When CaCd$_{2}$ZnSe$_{4}$ [#160] (external pressure of 2 GPa) is calculated with r²SCAN (remark: without LO-TO splitting), the highest zone-center phonon frequency is 272 cm⁻¹. When LiO [P42/mnm] (-3% biaxial strain in the (001) plane) is calculated with HSE, the volume is 9.3 Å³ per atom. When unstrained LiO (P63/mmc) is measured, the volume is 8.37 Å³/atom (diffraction). We ran PET-OMat-S (machine-learned potential) on Co2AlGe2 [P-3m1] and found that its shear modulus (Hill average) is 65.81 GPa, its Young's modulus (Hill average) is 170.8 GPa, its elastic constant C11 is 212.3 GPa, its elastic constant C12 is 84.50 GPa, its elastic constant C13 is 93.19 GPa and its elastic constant C33 is 326.8 GPa. When SnZnSe$_{2}$ [#160] (external pressure of 1 GPa) is calculated with HSE, the computed smallest direct gap is 1.038 eV.